compound & symmetry & functional & bulk modulus [GPa] & measured \\
\hline
Pb$_5$CdS$_6$ & C2/m & PBEsol & 61 & - \\
Cu$_3$Ni$_2$Pt & P-6m2 & PBEsol & 207 & - \\
CaAgCu4 & I-4m2 & PBEsol & 105 & - \\
In$_4$Cu$_4$Pd$_4$ZrHf$_3$ & P-43m & PET-MAD-S 1.6 (machine-learned potential) & 131 & - \\
IrMn$_2$O$_4$ & Cmmm & SevenNet-0 (machine-learned potential) & 89 & - \\
Hg$_3$S$_2$Se & P3m1 & PBEsol & 57 & - \\
Hf$_4$SiC$_2$ & Cmcm & r2SCAN & 184 & - \\
MgPrPtIn3 & Pmma & MACE-MPA-0 (machine-learned potential) & 68 & - \\
InPt$_2$Ba & R-3m & PBEsol & 63 & - \\
Ga$_2$In$_6$Te$_6$SeS & P1 & PET-MAD-S 1.6 (machine-learned potential) & 38 & - \\
Al$_7$RhRu$_6$ & P4/mmm & r2SCAN & 220 & - \\
roquesite (InCuS$_2$) & - & PET-OMat-S (machine-learned potential) & 64 & bulk modulus 75 GPa \\
Sr2ScAgTe4 & P2/m & PBEsol & 46 & - \\
GaAl3As2SbP & Pm & PBEsol & 69 & - \\
Y3Ru2Ni & P4/mmm & PBEsol & 113 & - \\
La2PtPd2 & Immm & MACE-MPA-0 (machine-learned potential) & 73 & - \\
W$_2$Ta & P6$_3$/mmc & HSE06 & 278 & - \\
Ni2AuCu & I-4m2 & PBEsol & 198 & - \\
Sc3ZnO & Pm-3m & PBEsol & 110 & - \\
NaBGeO$_4$ & I-4 & PBEsol & 91 & - \\
Sn$_2$FeLiO$_6$ & R3 & SevenNet-0 (machine-learned potential) & 124 & - \\
Ga$_2$Co$_5$Mn & I4/mmm & r2SCAN & 189 & - \\
Zn$_4$Ag$_3$LiPd$_4$Ba$_4$ & R3m & PET-OMat-S (machine-learned potential) & 41 & - \\
chalcopyrite SnZnAs$_2$ & I-42d & SOGGA11 & 62 & - \\